intermetallic Ta2Ga5 [P4/mbm] by DFT-r2SCAN → volume per atom 16.9 Å³/atom
niobium iron boride (NbFeB) [P-62m] by DFT-r2SCAN → volume per atom 11.1 Å³/atom [measured: volume = 11.22 Å³/atom (diffraction)]
ordered CuAlTe1.5Se0.5 [C2] by r2SCAN+rVV10 → volume per atom 25.5 Å³/atom
potassium barium zinc arsenide (KBaZn4As4) [P4/mmm] by r2SCAN+rVV10 → volume per atom 22.7 Å³/atom
hexagonal Laves phase zirconium dialuminide by revTPSS → volume per atom 17.4 Å³/atom
strontium silver oxide (Sr5Ag2O8) [Immm] by DFT-r2SCAN → volume per atom 16.2 Å³/atom
intermetallic La7Rh3 [P63mc] by DFT-PBEsol → volume per atom 27.8 Å³/atom
yttrium platinum sulfide (Y6PtS5) [C2/m] by DFT-r2SCAN → volume per atom 21.9 Å³/atom
chalcopyrite ZnGeP2 [I-42d] by DFT-r2SCAN → volume per atom 19.9 Å³/atom [measured: volume = 20.05 Å³/atom (diffraction)]
chromium tantalum sulfide (CrTa3S6) [P6322] by r2SCAN+rVV10 → volume per atom 17.3 Å³/atom
intermetallic Pd4Al [I4/m] by DFT-r2SCAN → volume per atom 14.6 Å³/atom
K5AgO2S [P4/mmm] by optB86b-vdW → volume per atom 27.3 Å³/atom